Calculated properties

crystal & symmetry & system & functional & remark & result & lab value \\
\hline
ZnAu₂SiSe₄ & Pmn2₁ & -3% strain along [001], no Poisson relaxation & GLLB-SC & - & theoretical band gap 1.72 eV & - \\
AlAg₂ & Pmmn & (001) biaxial strain, ε_∥ = -1.5%, ε_⊥ = 0 & PET-OMat-S (machine-learned potential) & - & energy relative to the unstrained cell 4.600 meV/atom; mean in-plane stress, positive in tension -2.968 GPa & - \\
Pd₆MnAl & P4/mmm & - & MACE-MPA-0 (machine-learned potential) & - & shear modulus (Hill average) 48.79 GPa; Young's modulus (Hill average) 131.5 GPa; elastic constant C11 241.3 GPa; elastic constant C12 67.77 GPa; elastic constant C13 123.3 GPa; elastic constant C33 182.3 GPa & - \\
MoTe₂F & R3̄m & using the CrTe₂F cell parameters & MS-B86bl & - & density of states within about 0.2 eV of the Fermi level 0.651 states/eV per atom; mean Fermi velocity 3.717 10⁵ m/s; spin polarisation near the Fermi level 12.55 %; largest spin moment on one atom 1.499 μB & - \\
zincblende aluminum nitride & - & - & r²SCAN & doubtful & hole mass (harmonic mean over directions) 0.686 m_e & - \\
AuPd₂Pt & P4/mmm & (001) in-plane biaxial strain of +1% & PET-OMat-S (machine-learned potential) & - & energy relative to the unstrained cell 0.937 meV/atom; mean in-plane stress, positive in tension 0.924 GPa & - \\
high-temperature barium metasilicate & - & (001) in-plane biaxial strain of -1.2% & SCAN0 & - & onset of strong absorption (10 per μm) 8.516 eV; reflectance at 589 nm 5.775 %; refractive index at 589 nm 1.633; extinction coefficient at 589 nm 0.000; refractive index at 193 nm 1.777; extinction coefficient at 193 nm 0.000 & unstrained BaSiO3 (P212121): refractive index = 1.67 \\
Ga₄Ru₃Mn & P4/mmm & - & rMS-RPBEl & - & theoretical band gap 0.00 eV & - \\
wurtzite magnesium telluride & - & - & r²SCAN & - & volume 33.7 Å³ per atom & volume = 33.00 Å³/atom (diffraction) \\
ZnCdMg₂S₄ & P3m1 & - & DD-r²SCANH & - & theoretical smallest direct gap 3.695 eV & - \\
Cu₂C₂N₂SeS & P3m1 & - & r²SCAN & - & formation energy 0.15 eV per atom & - \\
Fe₂LaBaO₅ & P4/mmm & - & GGA-PBEsol & - & density of states within about 0.2 eV of the Fermi level 0.415 states/eV per atom; spin polarisation near the Fermi level -37.04 %; largest spin moment on one atom 3.076 μB & - \\
GaNiCo₂ & P4/mmm & - & HSE06 & without LO-TO splitting & highest zone-center phonon frequency 270 cm⁻¹ & - \\
Mn2Pd3Ni3 & Pmmm & - & vdW-DF-cx & - & net magnetic moment 1.20 μB per atom & - \\
Ti3MoSi4C8 & R3m & at 1.5 GPa & GGA-PBEsol & - & volume 11.4 Å³ per atom & - \\
Ga₅Ni₂Pt₂Ru & P4mm & at p = 2 GPa & SevenNet-l3i5 (machine-learned potential) & - & volume 13.7 Å³ per atom & - \\